Computed values

In the lab, ZrPt (Pm-3m) shows a volume of 18.13 Å³/atom (diffraction). According to DFT-r2SCAN, ZrPt in Pnma has a cell volume per atom of 19 Å^3/atom.
At the DD-r2SCANH with spin-orbit coupling level, NaAuF4 in P4/mcc shows a computed VBM–CBM gap of 6.5 eV.
At the r2SCAN+U level, BaMnO2 in C2/c shows a density of 5.41 g/cm³ and an energy relative to competing phases of 44 meV atom⁻¹.
According to DFT-r2SCAN, NaLiMn2Cl6 in Pmn21 has a density of 2.64 g/cm³, an energy relative to competing phases of 26 meV atom⁻¹ and an atomisation energy per atom of 3.47 eV atom⁻¹.
At the DFT-r2SCAN level, HfMnAl in Amm2 shows a net magnetic moment μ of 0.3 μB/atom.
As measured, Cs2ZrCl6 (Fm-3m) has an optical gap of 4.77 eV (nanostructure, UV-visible absorption onset). At the G0W0 with the Bethe-Salpeter equation (from r2SCAN) level, Cs2ZrCl6 in Fm-3m shows a computed optical bandgap at the G0W0/BSE level of 4.62 eV, a G0W0-BSE energy of the first direct exciton of 4.64 eV and a computed binding energy of the exciton associated with the optical gap of 1.88 eV.
According to DFT-r2SCAN, Sr2Nb5O9 in P4/mmm has a G of 109 GPa and a modulus of elasticity in tension of 276 GPa.
At the DFT-r2SCAN level, Sr2NiRhO6 in Fm-3m shows an E_f of -1.8 eV atom⁻¹.
According to r2SCAN+rVV10, Na2Ba2OTe2 in Pccm has a net magnetic moment μ of 0.0 μB/atom.
According to r2SCAN+rVV10, ordered Cs0.5Rb0.5ScI3 in P63/mmc has a cell volume per atom of 40 Å^3/atom.
According to DFT-PBE, KFeAlH6 in F-43m has a largest atomic magnetic moment of 2.50 Bohr magnetons, a magnetisation μ0M of 0.00 T, an unsigned degree of spin polarisation at EF of 0.0 % and a min(E_non-FM) − EFM of -153 meV per magnetic atom.
According to DFT-r2SCAN, CaBeAs2 in P21/m has a density of 4.31 g/cm³, an energy relative to competing phases of 14 meV atom⁻¹, an atomisation energy per atom of 3.70 eV atom⁻¹ and a DOS at EF of 0.02 per eV per atom.
At the DFT-r2SCAN level, K2TlFe3O6 in C2 shows an E_f of -1.6 eV atom⁻¹.
At the DFT-HSE06 level, Aurivillius-phase BaBi2Ta2O9 in I4/mmm shows a computed direct band gap of 3.89 eV.
At the DD-r2SCANH with spin-orbit coupling level, BaCd(N3)4 in I-42m shows a computed VBM–CBM gap of 7.2 eV.
At the HSE06+D3 level, CdIn2Se4 in I-42m shows an E_f of -0.7 eV atom⁻¹.
At the DFT-r2SCAN level, KTcH7 in I4/mmm shows a cell volume per atom of 15 Å^3/atom.
According to r2SCAN+rVV10, Ba2Bi2O2Te3 in C2/m has a cell volume per atom of 30 Å^3/atom.
At the DFT-r2SCAN level, Cu2Mg3Ni2O8 in C2/m shows an E_f of -1.7 eV atom⁻¹.
According to HSEsol, PdPt3S4 in Pmmm has an E_f of -0.6 eV atom⁻¹.
According to r2SCAN+rVV10, Ca2ThS3 in P63/mmc has a cell volume per atom of 23 Å^3/atom.
As measured, Cu0.5Fe0.5Cr2S4 (alloy, spinel, Fd-3m) has a Curie temperature of 350 K (polycrystal, approximate, in 5 kOe field). At the r2SCAN linear response, Monte Carlo level, spinel CuFeCr4S8 shows a TC (linear response) of 348 K.
At the DFT-r2SCAN level, Zr3N4 in P4/mmm shows a largest atomic magnetic moment of 0.12 Bohr magnetons, a magnetisation μ0M of 0.02 T, an unsigned degree of spin polarisation at EF of 79 % and a min(E_non-FM) − EFM of 4 meV per magnetic atom.
According to DFT-r2SCAN, Na2CdSiS4 in Pmn21 has a density of 2.68 g/cm³, an energy relative to competing phases of 35 meV atom⁻¹ and an atomisation energy per atom of 3.53 eV atom⁻¹.